Computed values

compound	symmetry	theory	E_form [eV atom⁻¹]	experiment
Cr2Ti2O7	P-1	r²SCAN+U	-2.86	-
Cu2Ga6Ti3Zn	I4/mmm	r²SCAN+rVV10	-0.34	-
CInV2	P6_3/mmc	r²SCAN	-0.44	-
ilmenite-type LiNbO3	R-3	HSE	-2.63	LiNbO3 (rhombohedral, R3c): formation enthalpy -2.782 eV/atom (powder, 298 K, oxide melt solution calorimetry with thermochemical cycle)
Mg3MnCo4Ni	Imma	r²SCAN	-0.01	-
CoZr4(AsO4)6	P-1	r²SCAN+U	-2.26	-
SrHfSe3	Pnma	HSE06+D3	-1.88	-
Ga2GeS	I-42d	r²SCAN+rVV10	-0.37	-
CoRhO3	R3c	r²SCAN+U	-1.08	-
B4O7Sn	P2/c	r²SCAN	-2.34	-
In2TeS2	Cm	r²SCAN+rVV10	-0.56	-
Ga18Mg11S36	P1	r²SCAN	-1.07	-
Zr13N15	C2/m	r²SCAN	-1.84	-
Cd4SSeTe2	I-4	r²SCAN+rVV10	-0.62	-
Nb7VO20	Immm	r²SCAN	-2.83	-
Y16MnGa15O48	P-1	r²SCANh	-3.02	-
Bi17O34W3	P1	r²SCAN+U	-1.55	-
AlBa2O6Pa	Fm-3m	r²SCAN	-3.48	-
AuHoO2	P6_3/mmc	r²SCAN	-2.48	-
B5BiHf3	P-6m2	GGA-PBEsol	-0.91	-
NaLiHfZr3N6	P3112	r²SCAN	-1.62	-
Al4Co5Si6	R-3m	r²SCAN	-0.34	-
Mg5O28Si8Sr7	Cm	MS2	-3.00	-
AlH6MgRb	P3m1	r²SCANh	-0.17	-